Computed values

[SevenNet-0 (machine-learned potential)] hexagonal Ge1 Sn1 (space group P6_3mc): elastic stiffness constant C44 = 11.45 GPa
[rev-vdW-DF2] tetragonal Cu1 Th2 (space group I4/mcm): N(E) within ~0.2 eV of EF = 1.153 states/eV per atom
[PET-OMat-S (machine-learned potential)] monoclinic Mo1 Ti1 (space group C2/m): E_f = 0.08 eV atom⁻¹
[PET-OMat-S (machine-learned potential)] trigonal Pd2 S1 Se1 Te2 (space group P3m1), P3m1 configuration, 38% heteroatomic pairs (remark: doubtful: it includes the strain energy of another functional's geometry): energy per atom referenced to the P3m1-ordered phase with 50% unlike pairs = 12.18 meV/atom
[PBE+rVV10L] orthorhombic Al1 Mo2 Ni1 (space group Pmm2), pressure: 8 GPa: total density of states (TDOS) at EF = 1.075 states/eV per atom, average Fermi velocity = 2.399 10⁵ m/s
[HSE03] cubic Ag3 Cu1 I4 (space group P-43m): calculated E_gap = 2.22 eV
[DFT (PBEsol)] BaSrCdO3 (space group Imm2), on the lattice of BaSrCuO3: average nearest-neighbor distance ⟨dNN⟩ = 2.166 Å, average distance from the Cd site to its 4 nearest neighbors = 2.087 Å
[rev-vdW-DF2] rhombohedral As1 I3 (space group R-3), pressure: 0.5 GPa: volume per atom = 35.7 Å³/atom [observed: As1 I3 (R-3) at ambient pressure: volume = 40.19 Å³/atom (diffraction)]
[DFT (PBE)] klockmannite CuSe: N(E) within ~0.4 eV of EF = 0.332 states/eV per atom
[LAK] RuCoAl2 (space group P4/mmm), +2.25% shear strain between [110] and [001]: N(E) within ~0.2 eV of EF = 0.431 states/eV per atom, average Fermi velocity = 4.988 10⁵ m/s, E(ε) − E(0) = 2.740 meV/atom, stress in shear = 3.070 GPa
[DFT (PBE)] chalcopyrite CuGaS2 (space group I-42d): electron effective mass m* = 0.11 m0 [observed: electron mass = 0.13 m_e (phase-shift-difference)]
[DFT (PBEsol)] spinel CdY2Se4 (space group Fd-3m), +2.25% shear strain between [110] and [001]: electron effective mass m* = 0.14 m0
[r2SCAN meta-GGA] orthorhombic LaTaO4, [100]–[010] shear strain: +4.5% (remark: doubtful: two programs disagree under PBEsol): hole effective mass (harmonic mean over directions) = 2.720 m0
[HSE06@PBE] W2TeO9 (space group Cmmm): calculated E_gap = 2.81 eV
[GW (G₀W₀@PBEsol)] zinc-blende SiGe (space group F-43m), at 1 GPa: calculated Eg^dir = 2.962 eV
[rev-vdW-DF2] tetragonal Cd3 Se2 Sn1 Te2 (space group P4mm): ρ_calc = 6.821 g/cm³, average nearest-neighbor distance ⟨dNN⟩ = 2.882 Å, lattice parameter a = 4.216 Å, average distance from the Cd site to its 3 nearest neighbors = 2.945 Å
[MACE-MPA-0 (machine-learned potential)] Al4PAs3 (space group Amm2), +5.4% shear strain between [001] and [010]: softest optical mode frequency at q = 0 (negative if unstable) = 80.49 cm⁻¹
[DFT (PBE)] TaSi5C5Sn (space group P3), -3% uniaxial strain along [11-20]: volume per atom = 12.3 Å³/atom
[r2SCAN meta-GGA] trigonal As1 I1 Nb1 (space group P3m1): N(E) within ~0.2 eV of EF = 0.731 states/eV per atom, average Fermi velocity = 3.788 10⁵ m/s
[PBE+D4] orthorhombic Ga3 N1 P1 Sb1 (space group Imm2): E_f = -0.08 eV atom⁻¹
[DFT (PBEsol)] orthorhombic Ti1 W1 (space group Cmmm): volume per atom = 15.6 Å³/atom
[r2SCAN meta-GGA] trigonal C4 Ta1 Zr5 (space group P3m1), pressure: 1.5 GPa: N(E) within ~0.2 eV of EF = 0.496 states/eV per atom
[optB88-vdW] TaTe4 (space group P4/mcc): volume per atom = 31.2 Å³/atom [observed: TaTe4 (P4cc): volume = 28.89 Å³/atom (diffraction)]
[r2SCAN meta-GGA] stannite Cu2CdGeSe4 (space group I-42m), +1.5% biaxial strain parallel to (110), zero out-of-plane strain: average nearest-neighbor distance ⟨dNN⟩ = 2.461 Å, shortest Se–neighbor distance in the first coordination shell = 2.424 Å, maximum distance from Se to its first-shell neighbors = 2.695 Å